| Formula | Symmetry | Case | experimental value | Functional | Result |
|---|---|---|---|---|---|
| Li2GdAu4 | I4/mmm | - | - | PBEsol | largest atomic moment 6.97 μB; magnetisation 0.67 T; size of the spin polarisation at Fermi level 1 %; lead of parallel spins over the best other order 7 meV per magnetic atom |
| CrTi3O6 | P1 | - | - | r2SCAN+U | density 4.60 g/cm³ |
| MnO (manganese monoxide) | I-4m2 | - | MnO (Fm-3m): formation enthalpy = -385.2 kJ/mol (powder, tabulated thermochemical value) | r2SCAN | energy of formation -1.91 eV/atom |
| Rh2BeAl | P21 | - | - | r2SCAN | net moment 0.00 μB/atom |
| Pt2Te3 | R-3m | wavelength: 633, thickness: 10 | - | r2SCAN, for the best-conducting or the mean polarisation | energy of the lowest plasmon for the best-conducting or the mean polarisation 19.36 eV |
| Cu2TiO3 | Cm | - | - | HSE06 | net moment 0.00 μB/atom |
| cubic fluoroperovskite sodium trifluoroberyllate | - | - | - | PBE0 | energy of formation -3.02 eV/atom |
| Yb2Al4O | P-6m2 | - | - | r2SCAN | volume 18.9 Å³/atom |